DFT results

When AgIrZr₄ in P4/mmm is calculated with r²SCAN, the enthalpy of formation is -0.38 eV atom⁻¹.

When AgTe₂Se₃ in Immm is calculated with r²SCAN+rVV10, the enthalpy of formation is 0.02 eV atom⁻¹.

We ran r²SCAN+rVV10 on BaSeCl in Immm and found that its enthalpy of formation is -2.31 eV atom⁻¹.

When IrKCl₄ in C2/c is calculated with r²SCAN+rVV10, the enthalpy of formation is -1.23 eV atom⁻¹.

We ran r²SCAN on ZnPt₈Pd₂ in C2/m and found that its enthalpy of formation is -0.16 eV atom⁻¹.

When TiRb₃Br₆ in P2₁/c is calculated with r²SCAN+U+rVV10, the enthalpy of formation is -1.78 eV atom⁻¹. Experiment gives TiRb3Br6 (phase not stated) a formation enthalpy of -455.1 kcal/mol, or -1.974 eV/atom.

When Fe₂TlCsCl₆ in C2/c is calculated with r²SCAN+U+rVV10, the enthalpy of formation is -1.37 eV atom⁻¹.

We ran r²SCAN+rVV10 on La₃GeSb in Cmcm and found that its enthalpy of formation is -1.02 eV atom⁻¹.

We ran r²SCAN on In₂CuSc₃ in P4/mmm and found that its enthalpy of formation is -0.46 eV atom⁻¹.

When Y2CoCu in P21/m is calculated with r²SCAN, the enthalpy of formation is -0.12 eV atom⁻¹.

When In₅Cu₂Sr in Immm is calculated with r²SCAN, the enthalpy of formation is -0.26 eV atom⁻¹.

We ran r²SCAN on Zn₅Zr in Cmmm and found that its enthalpy of formation is -0.19 eV atom⁻¹.

We ran r²SCAN on FrCa2Ta3O10 in P4/mmm and found that its enthalpy of formation is -3.14 eV atom⁻¹.

We ran r²SCAN+rVV10 on P-AuBr and found that its enthalpy of formation is -0.11 eV atom⁻¹. Experimentally, AuBr (P42/ncm) has a formation enthalpy of -14 kJ/mol, or -0.07255 eV/atom (powder, 298.15 K, evaluated thermochemical table).

When ZnZrHf in I4mm is calculated with r²SCAN, the enthalpy of formation is -0.20 eV atom⁻¹.

When Ru2GaGe in P4/mmm is calculated with r²SCAN, the enthalpy of formation is -0.30 eV atom⁻¹.

We ran r²SCAN on Sn₂ThO₆ in C2/m and found that its enthalpy of formation is -2.56 eV atom⁻¹.

When Cm₄Si₃S₁₂ in R3c is calculated with r²SCAN, the enthalpy of formation is -1.57 eV atom⁻¹.

When Cr₂N₉H₂₄I₃ in P6₃/mmc is calculated with r²SCAN+rVV10, the enthalpy of formation is -0.54 eV atom⁻¹.

When La2InBi5 in Cmmm is calculated with r²SCAN+rVV10, the enthalpy of formation is -0.63 eV atom⁻¹.

We ran r²SCAN+rVV10 on PuMgTlCl₆ in P3̄1c and found that its enthalpy of formation is -2.08 eV atom⁻¹.

When OsLiRbBr₆ in P312 is calculated with r²SCAN+rVV10, the enthalpy of formation is -0.92 eV atom⁻¹.

When TaMo2Te6 in C2/m is calculated with r²SCAN+rVV10, the enthalpy of formation is -0.29 eV atom⁻¹.

When CrNi₃Te₄ in P4̄3m is calculated with r²SCAN, the enthalpy of formation is -0.17 eV atom⁻¹.

When Mo₄Zr₂C₃As₃ in C2/c is calculated with r²SCAN, the enthalpy of formation is -0.50 eV atom⁻¹.

When AlZn₆Mn in P4/mmm is calculated with r²SCAN, the enthalpy of formation is -0.01 eV atom⁻¹.

When Rb3CeBr6 in P21/c is calculated with r²SCAN+U, the enthalpy of formation is -2.12 eV atom⁻¹.

We ran r²SCAN+rVV10 on Ag₂TeSe in Cm and found that its enthalpy of formation is 0.01 eV atom⁻¹.

When PaNaRbS₃ in P2₁/m is calculated with r²SCAN+rVV10, the enthalpy of formation is -1.70 eV atom⁻¹.

We ran r²SCAN on PdPt2Te2 in P-1 and found that its enthalpy of formation is -0.22 eV atom⁻¹.

When GaAu₄Ag in Imma is calculated with r²SCAN, the enthalpy of formation is -0.07 eV atom⁻¹.

When Mo₆WNb in P4/mmm is calculated with r²SCAN, the enthalpy of formation is -0.05 eV atom⁻¹.